First-principles data

PBEsol0 run on PbGeO4 (Pnc2) finished: computed band gap = 2.06 eV
LDA+U run on tetragonal TiSnO3 finished: computed band gap = 1.51 eV; vs measured: TiSnO3 (R-3): band gap 1.82 eV (powder, diffuse reflectance)
LDA run on GaHg2AgSeS3 (Cm) (remark: doubtful: the gap is so narrow that the bands may be crossed or inverted) finished: computed band gap = 0.02 eV
optPBE-vdW run on TaZr4N4(001) slab (I4/m), 6.9 Å thick film finished: computed band gap = 0.00 eV
r2SCAN+D4+SOC run on Cd2LiAg2Au4 (Cm) finished: computed band gap = 0.00 eV
GGA-PBEsol run on rubidium(001) slab (I4/mmm), 21.3 Å thick film finished: computed band gap = 0.00 eV; vs measured: bulk Rb (Im-3m): band gap 0 eV (a metal, no gap)
RS-DDH run on MgCa4SrO6 (C2/m) finished: computed band gap = 6.27 eV
WC run on Nb7Ru (I4/mmm), (100) surface, 11.4 Å film finished: computed band gap = 0.00 eV